Ga5Al3N3As5 (P3m1) was studied in PBE+D2 (remark: doubtful: it includes the strain energy of another functional's geometry), where its formation enthalpy equals -0.27 eV/atom.

Within PBEsol, IrCu (P-6m2) is found to have a V/N of 13.0 Å3/atom.

Within PBEsol, a sheet of Cr2Cl3Br3 is found to have a maximum local spin moment of 2.801 μ_B.

the delta-AuSn (11-20) surface (P63/mmc) (6.5 Å thick film) was studied in LDA, where its vacuum work function equals 4.64 eV.

Within MACE-MPA-0 (machine-learned potential), YPtZn (I4mm) is found to have a softest optical mode frequency at q = 0 (negative if unstable) of 82.16 1/cm.

A (010) film of TiSi (roughly 10 Å in thickness, outermost Ti sites occupied by Zr) was studied in PBE, where its density of electronic states g(E) within roughly 0.2 eV on either side of the Fermi level equals 0.663 states/eV per atom.

Within PBE, the CaEu (11-20) surface (P-6m2) (11.7 Å thick film) is found to have a vacuum work function of 2.64 eV.

Within r2SCAN, the (101) surface of Bi2O2Te (I4/mmm) (7.6 Å film) is found to have a surface energy σ of 0.41 J/m2.

Within r2SCAN, Fe3Ni2 (R-3m) is found to have a net spin moment of 1.99 μB per atom. When Fe0.6Ni0.4 (alloy, Fm-3m) is measured, the saturation moment per atom is 1.673 μB (5 K, SQUID magnetometry).

In2AlGaP4 (Cm) was studied in rSCAN, where its V/N equals 22.9 Å3/atom.

Va_N^0 (site 4 of 6) in In2AlN3 (Cm) (24-atom simulation cell, with respect to the elemental phases) was studied in PBE (remark: doubtful: it includes the strain energy of another functional's geometry), where its defect formation energy equals 1.16 eV.

Within PBE, P_C in rock-salt TaC (Fm-3m) (1-in-16 replacement) (remark: doubtful: it includes the strain energy of another functional's geometry) is found to have a substitutional energy of 1.84 eV.

Within PBE+D3(BJ), Va_Ta^0 (site 2 of 2) in Ta2WReS8 (Pmm2) (24-atom host supercell) is found to have a density of electronic states g(E) within roughly 0.4 eV on either side of the Fermi level of 0.535 states/eV per atom.

Within PBEsol, Ag4SO (P-43m) is found to have a mixing enthalpy with respect to Pn-3m Ag2O and Pn-3m Ag2S of -15.97 meV per atom.

Within PBE+D3(BJ), a neutral W vacancy in WVS4 (P-6m2) (24-atom cell) is found to have a density of electronic states g(E) within roughly 0.4 eV on either side of the Fermi level of 0.595 states/eV per atom, a DOS spin polarization near EF of -6.23 %, a net spin magnetic moment per cell of 2.837 μ_B and a maximum local spin moment of 0.577 μ_B.

Within PBE+D3(BJ), Bi_Sn (site 2 of 2) in PbSn2O3 (P21/m) (1-in-8 replacement) is found to have an a-axis length of 4.745 angstrom, a unit-cell edge length b of 3.905 angstrom, a unit-cell edge length c of 11.70 angstrom, an avg. dopant–NN distance (4 neighbors) of 2.265 angstrom and a per-atom volume change ΔV/V0 of -2.022 %.

Within LDA, the ScGe (110) surface (Cmcm) (11.1 Å thick film) is found to have a vacuum work function of 2.33 eV.

Within PBE, the HfNbAl6 (010) surface (C2/m) (5.8 Å thick film) is found to have a vacuum work function of 4.30 eV.

Within PW91, the (110) surface of Li2CaSi (P4/mmm) (5.0 Å film) is found to have a vacuum work function of 3.09 eV.

the TiTaNbC3 (010) surface (Imm2) (8.8 Å thick film) was studied in PBE (remark: doubtful: it includes the strain energy of another functional's geometry), where its surface energy σ equals 1.40 J/m2.

gamma-CuBr (F-43m) was studied in HSE06, where its calculated Eg equals 2.18 eV. When it is measured, the band gap is 2.94 eV (298 K).

Within PBEsol, Cl substituting for O (next to 1 Ge and 2 Sn) in SnGeO4 (P2/c) (1 in 16) is found to have a substitutional energy of 4.25 eV.

the Ga2AlAs3 (010) surface (Imm2) (18.3 Å thick film) was studied in HSE06@PBE, where its E_vac − E_VBM equals 5.42 eV.

the zinc-blende ZnSe (110) surface (F-43m) (10.1 Å thick film) was studied in PBE, where its E_vac − E_VBM equals 5.69 eV. As measured, it has an ionisation energy of 6.82 eV ((110) face).